{"formula": "CsInW2O8", "sg": "P-3m1", "case": "-3% biaxial strain in the (10-10) plane", "xc": "SevenNet-l3i5 (machine-learned potential)", "volume [Å³/atom]": 21}
{"formula": "B2 MnPd", "case": "-1% biaxial strain in the (110) plane", "xc": "LDA", "remark": "not the ground state", "volume [Å³/atom]": 14, "measured": "unstrained MnPd (Pm-3m): volume 15.63 Å³/atom (diffraction)"}
{"formula": "Cu2HgSnSTe2Se", "sg": "Cm", "xc": "r2SCAN+rVV10", "volume [Å³/atom]": 26}
{"formula": "SnO2", "sg": "C2/m", "xc": "SevenNet-l3i5 (machine-learned potential)", "volume [Å³/atom]": 13, "measured": "SnO2 (P42/mnm): volume 11.97 Å³/atom (diffraction)"}
{"formula": "NbMo5", "sg": "Cmmm", "xc": "r²SCAN", "volume [Å³/atom]": 16}
{"formula": "WMo", "sg": "C2/m", "xc": "PBEsol", "volume [Å³/atom]": 16}
{"formula": "In5As3O3", "sg": "Pmm2", "xc": "SOGGA", "volume [Å³/atom]": 25}
{"formula": "Zr3Ti6C2N", "sg": "C2/m", "xc": "PBEsol", "volume [Å³/atom]": 15}
{"formula": "SrCrO4 (strontium chromate(VI))", "sg": "I4_1/amd", "xc": "r²SCAN", "volume [Å³/atom]": 16, "measured": "SrCrO4 (P21/c): volume 14.26 Å³/atom (diffraction)"}
{"formula": "Bi2Ge2O7", "sg": "C2/m", "xc": "r²SCAN", "volume [Å³/atom]": 15}
{"formula": "Sn2SiGe4C", "sg": "Cm", "xc": "PET-MAD-S 1.6 (machine-learned potential)", "volume [Å³/atom]": 22}
{"formula": "Sn3Ge4C", "sg": "P3m1", "case": "at 6 GPa", "xc": "SevenNet-0 (machine-learned potential)", "remark": "doubtful: it relaxed to a cell whose proportions differ from the given one's by over 8%", "volume [Å³/atom]": 22}